Computed values

Crystal; Symmetry; System; Method; Remark; Result; experimental value
B20 manganese monosilicide; P213; -; DFT-PBE; -; volume 11.6 Å3/atom; volume 11.82 Å³/atom (diffraction)
cubic perovskite barium metaplumbate; -; -; DFT-PBE; doubtful: it includes the strain energy of another functional's geometry; formation energy from the elements -1.65 eV per atom; -
In1 S1 Sb3 Se3 Te2; Cm; -; r²SCAN+D3(BJ); doubtful: the gap is so narrow that the bands may be inverted; electron effective mass m* 0.18 m_e; -
ZrCrN2; P4/mmm; -; DFT-PBEsol; -; "lattice constant a 3.106 Å; lattice parameter c 4.348 Å; theoretical density 6.777 g/cm^3; average nearest-neighbor distance ⟨dNN⟩ 2.174 Å; shortest N nearest-neighbour distance 2.174 Å; distance from N to its farthest first-shell neighbor 2.197 Å"; -
ordered ZnS0.625Se0.375; P3m1; uniaxial strain ∥ [1-100]: -1%; PET-OMat-S (machine-learned potential); -; volume 21.4 Å3/atom; -
zinc-blende Si0.5Ge0.5; -; under biaxial strain of +0.75% in the (001) plane; DFT-PBEsol; -; volume 21.4 Å3/atom; -
Hf1 P2 Sr1; R-3m; -; revPBE; -; lowest q = 0 optical phonon frequency ν_opt (minus sign if imaginary) 95.56 cm^-1; -
Be4 Cu1 P3; P-6m2; at 1 GPa; DFT (LDA); -; electronic DOS in a window of about ±0.2 eV centered on the Fermi energy 0.294 states/eV per atom; -
BiSeI (bismuth selenoiodide); Pnma; ε = +1.6% along [010], all other strain components zero; PBE+D3(BJ); doubtful; hole effective mass mh* harmonically averaged over directions 0.744 m_e; -
LuTaO4; P-4m2; at 6 GPa; PBE0@PBE; -; calculated smallest valence-to-conduction band gap at the same k-point 5.771 eV; -
Pt2 Ta1 Te8 W1; P2/m; -; LDA+SOC; -; calculated electronic band gap 0.00 eV; -
MgCdSn2O6; R3; -; PBEsol+D3; -; hole effective mass mh* harmonically averaged over directions 2.172 m_e; -
B1 Ni5; I4/mmm; -; PET-OMat-S (machine-learned potential); -; volume 10.4 Å3/atom; -
Ag1 Si3; P-6m2; -; DFT-PBE; doubtful; "electronic DOS in a window of about ±0.2 eV centered on the Fermi energy 0.387 states/eV per atom; average Fermi velocity 9.662 10⁵ m/s"; -
gray antimony (Sb); -; uniaxial strain ∥ [1-100]: -0.75%; DFT-PBE; without LO-TO splitting; ω_max(Γ) 146 cm^-1; unstrained Sb (rhombohedral beta-antimony, R-3m): highest zone-centre phonon 150.1 cm⁻¹ (Raman microscopy)
O8 Ru2 Ti1 W1; P2/m; ε = +1.5% along [001], all other strain components zero; DFT-r2SCAN; -; "electronic DOS in a window of about ±0.4 eV centered on the Fermi energy 0.515 states/eV per atom; strain energy 2.108 meV per atom; uniaxial stress (tension positive) 4.828 GPa"; -